Computed values

| crystal | space group | system | method | remark | result | measured |
|---|---|---|---|---|---|---|
| RuNiAl2 | P4/mmm | -2% biaxial strain in the (001) plane | GGA-PBEsol | - | min. optical phonon freq. at Γ (imag. as negative) 176.9 cm^-1 | - |
| cubic Cs₂ZrI₆ | - | - | r2SCAN meta-GGA | - | volume 45.9 A^3/atom | - |
| Au1 Ni3 | Cmmm | on the lattice of Ni3Cu | DFT-LDA | - | net spin moment 0.27 Bohr magnetons per atom | unstrained Ni0.75Au0.25 (alloy, Fm-3m): saturation moment per atom 0.32 μB (quenched solid solution, from saturation magnetisation extrapolated to 0 K) |
| Ge1 Si3 Sn2 | Imm2 | -1.5% uniaxial strain along [010] | r2SCAN+rVV10 | - | N(E) within ~0.2 eV of E_F 0.031 states/eV per atom | - |
| Hf1 S2 | P3̄m1 | on the lattice of HfSe2 | HSEsol | - | calculated band gap 2.04 eV | unstrained Hf1 S2 (P-3m1): band gap 1.96 eV |
| GeMoCS | P-6m2 | - | GGA-PBE | - | volume 13.2 A^3/atom | - |
| Pb2FeTaO6 | Fm-3m | +3% uniaxial strain along [111] | vdW-DF-C09 | not the ground state | net spin moment 0.50 Bohr magnetons per atom | - |
| Al1 N5 Sc4 | C2/m | +1% biaxial strain in the (010) plane | GGA-PBE | - | cell length a 10.51 angstrom; unit-cell edge length b 3.126 angstrom; c lattice constant 7.769 angstrom; calculated density 4.126 g/cm^3; avg. NN distance r_NN 2.198 angstrom; minimum first-shell distance around Sc 2.216 angstrom | - |
| Cu1 Na3 O3 | P4₂/mnm | -0.75% biaxial strain in the (110) plane | GGA-PBEsol | - | cell length a 9.150 angstrom; c lattice constant 4.402 angstrom; calculated density 3.254 g/cm^3; avg. NN distance r_NN 2.011 angstrom; minimum first-shell distance around Cu 1.821 angstrom; longest Cu–neighbour distance in the first coordination sphere 1.874 angstrom | - |
| Zn4Se3Te | Cm | - | DFT-LDA | - | calculated band gap 0.82 eV | - |
| Ge2 Hf1 O6 Sn1 | P4/mmm | - | GGA-PBEsol | - | volume 13.2 A^3/atom | - |
| Al2 Ga2 Ge1 O8 | C2/m | +0.5% uniaxial strain along [010] | GGA-PBEsol | - | cell length a 11.90 angstrom; unit-cell edge length b 2.969 angstrom; c lattice constant 9.286 angstrom; calculated density 4.863 g/cm^3; avg. NN distance r_NN 1.847 angstrom; minimum first-shell distance around Ge 1.845 angstrom | - |
| Ge1 O4 Zr1 | I4̄m2 | at 2 GPa | GGA-PBEsol | - | volumetric strain -1.078 % | - |
| Se3 Te1 W2 | Imm2 | -0.5% biaxial strain in the (010) plane | PBE+D3(BJ) | doubtful | electron band mass 0.42 m₀ | - |
| CaCo4O8 | R-3m | +1% uniaxial strain along [0001] | GGA-PBEsol | - | volume 11.3 A^3/atom | - |
| CuPt-ordered Ga₂PAs | - | - | HSE06 hybrid DFT | - | calculated band gap 1.61 eV | Ga2PAs (alloy, F-43m): band gap 2.0 eV (300 K) |
| Re1 Se4 Ta1 | - | atomically thin sheet | r2SCAN meta-GGA | - | IP 5.42 eV | - |
| Bi2 Sb4 Se1 Te8 | Cm | - | DFT-LDA | doubtful: the gap is so narrow that the bands may be inverted | hole conductivity effective mass (directional harmonic mean) 0.142 m₀ | - |
| alpha-SnO | - | - | DFT-LDA | - | volume 16.5 A^3/atom | volume 17.48 Å³/atom (diffraction) |
| InBi | P4/nmm | -1.2% uniaxial strain along [001] | PET-OMat-S (machine-learned potential) | - | volume 31.3 A^3/atom | unstrained InBi (P4/nmm): volume 29.88 Å³/atom (diffraction) |
| Cr1 La2 O6 | I4̄2m | -1.5% biaxial strain in the (001) plane | GGA-PBE | - | strain energy 3.072 meV atom⁻¹; average of the two in-plane principal stresses (tension taken as positive) -1.909 GPa | - |
| Cl1 Mo1 P1 Zr1 | Pmm2 | - | PBE+D3(BJ) | - | N(E) within ~0.2 eV of E_F 0.459 states/eV per atom; mean Fermi speed 2.672 10⁵ m/s | - |
| Mg1 O2 Zn1 | P3m1 | - | GGA-PBE | - | electron band mass 0.27 m₀ | - |
| Sr1 Tl1 | Pm3̄m | - | r2SCAN meta-GGA | without LO-TO splitting | highest-frequency Γ mode without LO–TO splitting 91 cm^-1 | - |
| Bi1 Co4 In1 | P6̄m2 | - | WC | - | N(E) within ~0.2 eV of E_F 1.727 states/eV per atom; electron spin polarization in an energy window around E_F -62.09 %; largest local spin magnetic moment μ_spin 1.320 μ_B | - |
| Co1 Fe6 Pt1 | Amm2 | - | PET-OMat-S (machine-learned potential) | - | volume 12.4 A^3/atom | - |
| Ta2WMoS8 | Cm | +2.4% biaxial strain in the (001) plane | PBE+D3(BJ) | - | N(E) within ~0.4 eV of E_F 0.411 states/eV per atom; strain energy 8.105 meV atom⁻¹; average of the two in-plane principal stresses (tension taken as positive) 2.834 GPa | - |
| Li2TaNbO6 | P4/m | - | SevenNet-l3i5 (machine-learned potential) | - | volume 11.7 A^3/atom | - |
| Mo1 S1 Se1 | - | atomically thin sheet, -1.5% biaxial strain in its plane | r2SCAN meta-GGA | without LO-TO splitting | highest-frequency Γ mode without LO–TO splitting 431 cm^-1 | - |
| Nb1 O6 Ta1 Ti1 | C2/m | - | GGA-PBEsol | - | formation energy per atom -2.83 eV per atom | - |
| Mo2 S3 Se1 | P3m1 | -1% uniaxial strain along [0001] | PBE+D3(BJ) | - | cell length a 3.181 angstrom; c lattice constant 12.11 angstrom; calculated density 5.745 g/cm^3; avg. NN distance r_NN 2.420 angstrom; minimum first-shell distance around Mo 2.396 angstrom; longest Mo–neighbour distance in the first coordination sphere 2.517 angstrom | - |
| TaMoSSe3 | P3m1 | -0.5% biaxial strain in the (0001) plane | r2SCAN+rVV10 | - | N(E) within ~0.2 eV of E_F 0.419 states/eV per atom | - |